Q: What does PET-OMAD-S (machine-learned potential) give for La3YS6 in P3m1?
A: The volume per atom is 25.2 Å³/atom.

Task: estimate the DFT-LDA result for MgGeN2 (magnesium germanium nitride) in R-3m.
Answer: volume per atom 9.3 Å³/atom

Task: estimate the rVV10 result for GaBrI2 in C2/m (at 3 GPa).
Answer: volume per atom 33.6 Å³/atom

Task: estimate the optB88-vdW result for Nb2C in Pnnm.
Answer: volume per atom 14.0 Å³/atom

Task: estimate the hybrid DFT (HSE06) result for Ta4Cr3 in P6/mmm.
Answer: volume per atom 15.2 Å³/atom

Q: What does DFT-LDA give for KAlS2 in I-42d?
A: The volume per atom is 23.3 Å³/atom.

Task: estimate the HISS result for RuSn2 in I4/mcm (+1% isotropic strain within the (110) plane).
Answer: volume per atom 19.2 Å³/atom
As measured, unstrained RuSn2 (I4/mcm) has a volume of 19.37 Å³/atom (diffraction).

Task: estimate the PBEsol+D3(BJ) result for BaSrTeBr2 in P2/m.
Answer: volume per atom 36.2 Å³/atom

Q: What does rSCAN give for antiperovskite Mg3NAs in Pm-3m?
A: The volume per atom is 14.9 Å³/atom.

Task: estimate the PET-OMAD-S (machine-learned potential) result for Ga5Al3P5As3 in P3m1.
Answer: volume per atom 21.2 Å³/atom

Task: estimate the DFT (r2SCAN) result for LiAgTaNbO6 in R3.
Answer: volume per atom 11.6 Å³/atom

Q: What does optB88-vdW give for ilmenite-type LiNbO3 in R-3 (+1% biaxial strain in the (11-20) plane)?
A: The volume per atom is 11.5 Å³/atom.
When unstrained LiNbO3 (R-3) is measured, the volume is 11.26 Å³/atom (diffraction).

Q: What does HISS+SOC give for ScPt2Sn in P4/mmm?
A: The volume per atom is 17.6 Å³/atom.
Measurements on ScPt2Sn (Fm-3m) find a volume of 17.28 Å³/atom (diffraction).

Q: What does SevenNet-l3i5 (machine-learned potential) give for NiRhCu8 in P2/m?
A: The volume per atom is 12.0 Å³/atom.

Q: What does DFT (r2SCAN) give for HfZrTiN3 in P3m1?
A: The volume per atom is 11.1 Å³/atom.

Q: What does r2SCAN+rVV10 give for YMoSn in P4/nmm?
A: The volume per atom is 22.3 Å³/atom.

Task: estimate the DFT-LDA result for Cu2HgGeS2Te2 in C2 (-2% biaxial strain in the (010) plane).
Answer: volume per atom 22.4 Å³/atom

Q: What does r2SCAN+SOC give for GeSi10C in P3m1?
A: The volume per atom is 18.7 Å³/atom.

Q: What does PBEsol+D3 give for Ag2GaBTe4 in I-4?
A: The volume per atom is 26.5 Å³/atom.

Task: estimate the DFT (r2SCAN) result for TmBi2O4Br in P4/mmm.
Answer: volume per atom 17.2 Å³/atom
In the lab, it shows a volume of 16.95 Å³/atom (diffraction).

Q: What does HSE06+D3(BJ) give for Re2SSeTe2 in P3m1?
A: The volume per atom is 20.5 Å³/atom.

Task: estimate the HISS+SOC result for Cs2KH6N3 in Cm.
Answer: volume per atom 17.3 Å³/atom

Q: What does DFT (PBEsol) give for CaMgAu2Sn in I-4m2?
A: The volume per atom is 22.6 Å³/atom.

Task: estimate the DFT (PBEsol) result for Ca3Mg2Cu2P4 in P-3m1.
Answer: volume per atom 19.2 Å³/atom